{"compound": "phenacite-type germanium nitride", "system": "(0001)-oriented surface, 4.6 Å film", "method": "DFT (LDA)", "computed minimum direct band gap [eV]": 0.364}
{"compound": "Mg₂Hg", "space_group": "Pnma, No. 62", "method": "DFT (LDA)", "DOS within ~0.4 eV of EF [states/eV per atom]": 0.311}
{"compound": "IrCo₃", "space_group": "P6̄m2, No. 187", "method": "DFT-r2SCAN", "magnetic moment [μB/atom]": 1.51}
{"compound": "TaMoSe2S2", "system": "sheet", "method": "DFT-r2SCAN", "remark": "doubtful", "WF [eV]": 5.75}
{"compound": "sodium bismuth sulfide", "space_group": "R3̄m, No. 166", "system": "(112̄0)-oriented surface, 16.3 Å film", "method": "PBE+D3(BJ)", "ionisation energy [eV]": 4.60}
{"compound": "Al₃In", "space_group": "Pm3̄m, No. 221", "method": "rSCAN", "DOS within ~0.4 eV of EF [states/eV per atom]": 0.405, "mixing energy relative to Al and In in the Fm3̄m structure [meV atom⁻¹]": 172.5}
{"compound": "SO₆I₂", "space_group": "C2/c, No. 15", "system": "sheet, 1 layer", "method": "PBE+D3(BJ)", "E_vac − E_CBM [eV]": 5.26}
{"compound": "HZO", "space_group": "P2₁, No. 4", "system": "(100)-oriented surface, 5.1 Å film", "method": "DFT-PBE", "E_vac − E_CBM [eV]": 3.85}
{"compound": "Al4P3As", "space_group": "Pm", "system": "Ge substituting for Al (site 5 of 8), 6.25% Ge", "method": "PBE+D3(BJ)", "computed widest gap in the density of states around EF [eV]": 1.342, "computed E_LUMO − E_HOMO [eV]": 0.000}
{"compound": "hexagonal Na3Bi", "space_group": "P63/mmc", "system": "(0001) surface, 19.2 Å film", "method": "HSEsol", "ionisation energy [eV]": 3.19}
{"compound": "ZrO2", "space_group": "Pca21", "method": "DFT-PBEsol", "formation energy per atom [eV/atom]": -3.55, "measured": "ZrO2 (phase not stated): formation enthalpy = -1080 kJ/mol (298 K)"}
{"compound": "SnPtSeS₃", "system": "sheet", "method": "DFT (LDA)", "mean nearest-neighbor separation [Å]": 2.424, "separation of the outermost nuclei along the surface normal [Å]": 3.136, "lattice parameter a [Å]": 7.213, "unit-cell edge length b [Å]": 12.46, "average bond length from S to its 3 closest atoms [Å]": 2.455, "average bond length from Se to its 3 closest atoms [Å]": 2.607}
{"compound": "2H-barium cobaltite", "method": "DFT-PBEsol", "DOS within ~0.4 eV of EF [states/eV per atom]": 0.447, "spin polarization near EF [%]": -71.98, "maximum atom-resolved spin moment [Bohr magnetons]": 0.773, "measured": "ordered moment = 0.53 μB (hexagonal, chains of face-sharing CoO6 octahedra, for Co, neutron powder diffraction)"}
{"compound": "InGaNAs", "space_group": "R3m", "system": "(11-20) surface, 3.8 Å film", "method": "DFT-r2SCAN", "ionisation energy [eV]": 5.61}
{"compound": "CoNiGeSi", "space_group": "Pmc2₁, No. 26", "method": "PET-OMat-S (machine-learned potential)", "lowest optical phonon frequency at Γ (imaginary shown as negative) [1/cm]": 127.8}
{"compound": "In2AlGaS6", "space_group": "P1", "method": "DFT-PBEsol", "formation energy per atom [eV/atom]": -0.71}
{"compound": "Cd₃HgS₄", "space_group": "Pm, No. 6", "method": "DFT-r2SCAN", "remark": "doubtful: it includes the strain energy of another functional's geometry", "formation energy per atom [eV/atom]": -0.64}
{"compound": "yttrium nickel borocarbide", "space_group": "I4/mmm, No. 139", "method": "DFT-r2SCAN", "computed band-gap energy [eV]": 0.00, "measured": "band gap = 0 eV (a metal, no gap)"}
{"compound": "SbNiO₃", "space_group": "R3, No. 146", "system": "neutral Sb vacancy (site 2 of 2), 40-atom cell, from the pure elements", "method": "DFT-PBE", "formation energy E_f [eV]": 2.12}
{"compound": "titanium trisulfide", "space_group": "P2₁/m, No. 11", "method": "r²SCAN+D3(BJ)", "computed widest gap in the density of states around EF [eV]": 0.498, "computed E_LUMO − E_HOMO [eV]": 0.498, "measured": "band gap = 1.3 eV"}
{"compound": "CdZn₂O₃", "space_group": "P6₃mc, No. 186", "system": "neutral Cd vacancy, 36-atom cell", "method": "MS2", "remark": "doubtful: the moment doesn't fit the electron count, so bands are partly filled on this k-mesh", "total magnetization of the cell [Bohr magnetons]": 1.75, "maximum atom-resolved spin moment [Bohr magnetons]": 0.374}
{"compound": "manganese arsenide", "space_group": "Pnma, No. 62", "system": "(001)-oriented surface, 11.9 Å film", "method": "AM05", "magnetic moment [μB/atom]": 1.01}
{"compound": "copper indium telluride", "space_group": "I4̄2d, No. 122", "system": "(110)-oriented surface, 4.5 Å film", "method": "DFT-PBEsol", "remark": "doubtful: it includes the strain energy of another functional's geometry", "surface formation energy [J m⁻²]": 0.32}
{"compound": "Ca₅Si₃", "space_group": "Fmmm, No. 69", "system": "substitutional Sn impurity at the Si site (8-fold site), 1 in 12", "method": "DFT-PBEsol", "lattice parameter a [Å]": 10.73, "unit-cell edge length b [Å]": 10.73, "lattice parameter c [Å]": 14.67, "doped-site bond distance d_avg, averaged over the 8 nearest neighbours [Å]": 3.301, "ΔV_atom/V_atom [%]": 1.490}